crystal  symmetry  system  experiment  functional  remark  result
CdCsO₄RbZn₂  Cm, no. 8  -  -  mTASK  -  theoretical minimum direct band gap 2.920 eV
Mn4Ru2AlGa5  I4mm  -  -  optB88-vdW  not the ground state  density of states N(E) averaged over approximately E_F ± 0.4 eV 0.763 states/eV per atom; spin polarization near E_F -28.45 %; largest atomic spin magnetic moment 2.657 Bohr magnetons
AlCNiRh₂  P4/mmm, no. 123  -  -  vdW-DF-cx  -  theoretical band-gap energy 0.00 eV
O₂Rb₂Zn  I4/mmm, no. 139  -  O2Rb2Zn (P21/c): volume = 21.15 Å³/atom (diffraction)  HSE06  -  volume 23.7 Å3/atom
Cu3PTe4  P-43m  -  -  HSE03  -  theoretical band-gap energy 0.00 eV
Mg₅O₆Zn  P-3m1, no. 164  5 GPa  -  DSH  -  theoretical band-gap energy 7.30 eV
wurtzite OZn  P6₃mc, no. 186  under uniaxial strain of +0.5% in the [1-100] direction  unstrained OZn (P63mc): highest zone-centre phonon = 551.7 cm⁻¹ (single crystal, 10 K, inelastic neutron scattering)  optB88-vdW  without LO-TO splitting  top zone-centre optical mode 548 cm⁻¹
InPtRhTi  I-4m2, no. 119  -  -  PET-OMat-S (machine-learned potential)  -  shear modulus (VRH average) 63.96 GPa; isotropic Young's modulus in the Voigt–Reuss–Hill (VRH) scheme 170.4 GPa; elastic constant C11 209.4 GPa; elastic constant C12 146.0 GPa; elastic constant C13 137.7 GPa; elastic constant C33 267.2 GPa
CuSSbSi  R3m, no. 160  -  -  HISS  -  theoretical band-gap energy 1.27 eV
TiIrCoAl  F-43m  -  -  SCAN  -  volume 13.2 Å3/atom
BaLi₂PSb  I4mm, no. 107  cell parameters taken from Li₂BaAsP  -  optB86b-vdW  -  density of states N(E) averaged over approximately E_F ± 0.2 eV 0.080 states/eV per atom
TaP  I41md  -3.6% uniaxial strain along [001]  -  vdW-DF2  -  minimum optical phonon frequency ω_min at the Γ point (imaginary modes negative) 127.8 cm⁻¹
SrIrNiB2  I-4m2  -  -  AM05  -  density of states N(E) averaged over approximately E_F ± 0.2 eV 0.397 states/eV per atom
BaGa  R-3m, no. 166  under uniaxial strain of -1.5% in the [11-20] direction  -  HISS  -  theoretical band-gap energy 0.00 eV
Cs₄Pt₂S₂SeTe  Cm, no. 8  -  -  revPBE0+SOC  -  theoretical band-gap energy 2.77 eV
Ag₈Ga  I4/mmm, no. 139  -  -  r2SCAN  -  formation energy 0.00 eV per atom